Simulation summary

trigonal FeLa3O6 (space group P3m1, #156); DFT-PBE; density: 6.253 g/cm³; mean distance to the nearest neighbour: 2.289 Å; lattice constant a: 3.866 Å; lattice constant c: 11.67 Å; mean distance from the Fe site to its 4 nearest neighbours: 2.154 Å
tetragonal RuTaN (space group P4/nmm, #129); r²SCAN+rVV10; volume: 11.9 Å³ per atom
orthorhombic Au3PdSr2Ge4 (space group I212121, #24); optB88-vdW (remark: doubtful: it includes the strain energy of another functional's geometry); energy relative to the C222 order: 1.469 meV/atom
orthorhombic Ba2SeI2 (space group Ibam, #72); HSE06@PBE; computed band gap: 3.47 eV
trigonal ZnCd2SnO4 (space group P3m1, #156); DFT-PBEsol; energy of formation: -1.07 eV per atom
trigonal W2TaTiN4 (space group P3m1, #156); PET-OMAD-S (machine-learned potential); energy of formation: -0.70 eV per atom
NiFe (space group Pm-3m), at 7.5 GPa; SCAN; density of states within about 0.2 eV of the Fermi level: 1.174 states/eV per atom; spin polarisation near the Fermi level: -75.30 %; largest spin moment on one atom: 3.010 μB [measured: NiFe (alloy, Fm-3m) at ambient pressure: ordered moment = 2.6 μB (for Fe, neutron diffuse scattering)]
tetragonal Ag2Sc (space group I4/mmm, #139), +1.5% strain along the [110] axis, no transverse cell relaxation; r²SCAN+rVV10; computed band gap: 0.00 eV
zincblende titanium carbide; PET-OMat-S (machine-learned potential); shear modulus (Hill average): 50.53 GPa; Young's modulus (Hill average): 137.1 GPa; elastic constant C11: 204.1 GPa; elastic constant C12: 136.6 GPa; elastic constant C44: 66.24 GPa; Poisson's ratio (Hill average): 0.356 [measured: TiC (Fm-3m): shear modulus = 186 GPa (single crystal, 298 K, carbon-deficient, C/Ti 0.91), Young's modulus = 450 GPa (refractory fibre), Poisson's ratio = 0.19 (ceramic, 298 K, hot-pressed, pulse echo overlap)]
hcp silver, ε_[0001] = +1%, uniaxial; DFT-PBE; mean transverse strain: -0.298 %
orthorhombic GeSi2O6 (space group C222, #21), +3% strain along the [001] axis, no transverse cell relaxation; MACE-MPA-0 (machine-learned potential); energy relative to the unstrained cell: 6.772 meV/atom; uniaxial stress, positive in tension: 4.800 GPa
BaTiO3 (space group Pm-3m), on the lattice of SrTiO3; DFT-PBEsol (remark: without LO-TO splitting); top optical phonon: 518 cm⁻¹ [measured: unstrained BaTiO3 (P4mm): highest zone-centre phonon = 515 cm⁻¹ (single crystal, Raman)]
monoclinic Sn3Zn3Pt4 (space group P2/m, #10); LDA (VWN); computed band gap: 0.00 eV
orthorhombic Au3LaBa2O7 (space group Pmmm, #47); DFT-r2SCAN; volume: 16.4 Å³ per atom
orthorhombic FeCo (space group Imma, #74); EAM (force field); energy relative to the R-3m order: 4.275 meV/atom
Sn3Ge3N8 (space group R-3m), +2.25% biaxial strain in the (0001) plane; PBE+D3(BJ) (remark: doubtful); hole mass (harmonic mean over directions): 1.062 m_e
Pd2Ni2SiGe3 (space group Pm), +1.5% uniaxial strain along [100]; DFT-PBEsol; density of states within about 0.2 eV of the Fermi level: 0.350 states/eV per atom; energy relative to the unstrained cell: 1.634 meV/atom; uniaxial stress, positive in tension: 2.112 GPa
Pt2GeSi (space group P4/mmm); AM05; volume: 15.2 Å³ per atom
monoclinic ZrGeSiO6 (space group P2, #3); HSE06@PBE; computed smallest direct gap: 6.486 eV
NbTi2VO8 (space group Cm); DFT-r2SCAN; mean distance from the Nb site to its 6 nearest neighbours: 1.998 Å
rhombohedral SnMgPAs (space group R3m, #160); PET-MAD-S 1.6 (machine-learned potential); elastic constant C44: 19.73 GPa; Poisson's ratio (Hill average): 0.320; longitudinal speed of sound in a polycrystal: 4.527 km/s; transverse speed of sound in a polycrystal: 2.328 km/s; elastic Debye temperature: 260.4 K
BaZn2As2 (space group Pnma), -3% uniaxial strain along [100]; PET-OMAD-S+D3(BJ) (machine-learned potential); volume: 21.3 Å³ per atom [measured: unstrained BaZn2As2 (Pnma): volume = 23.19 Å³/atom (diffraction)]
Al2CoCu (space group P4/mmm), +2.4% uniaxial strain along [110]; DFT-r2SCAN (remark: without LO-TO splitting); top optical phonon: 374 cm⁻¹
K2PdC2 (space group P-3m1), +2.4% uniaxial strain along [0001], other dimensions held; PET-MAD-S 1.6 (machine-learned potential); lowest optical phonon at the zone centre (negative if imaginary): 60.28 cm⁻¹
hexagonal silicon carbide (space group P63/mmc, #194); DFT-r2SCAN (remark: doubtful: it includes the strain energy of another functional's geometry); energy of formation: 0.50 eV per atom [measured: SiC (phase not stated): formation enthalpy = -15 kcal/mol (298 K)]
trigonal sulfur (space group P3121, #152); DFT-PBEsol; elastic constant C33: 120.1 GPa; elastic constant C44: 7.30 GPa; Poisson's ratio (Hill average): 0.255 [measured: S (amorphous, glassy): Poisson's ratio = 0.379 (273 K)]
Pb2ZrTiO6 (space group I4mm), -2.4% biaxial strain in the (001) plane; DFT-PBE; volume: 14.3 Å³ per atom
monoclinic TiZr6HfN8 (space group P2/m, #10); DFT-r2SCAN; volume: 11.7 Å³ per atom
Hf6AlSiC4 (space group P-6m2), on the lattice of Ti6AlSiC4; DFT-PBE; density of states within about 0.4 eV of the Fermi level: 0.261 states/eV per atom
MoSSe, two-dimensional structure, isotropic in-plane strain of +3%; DFT-PBEsol (remark: doubtful); ionization potential: 5.40 eV
trigonal Mo2Re2SSe7 (space group P3m1, #156); PBE+D3(BJ); volume: 19.0 Å³ per atom
CrB-type yttrium monosilicide, -1.2% equibiaxial strain in (100); DFT-PBE; volume: 21.3 Å³ per atom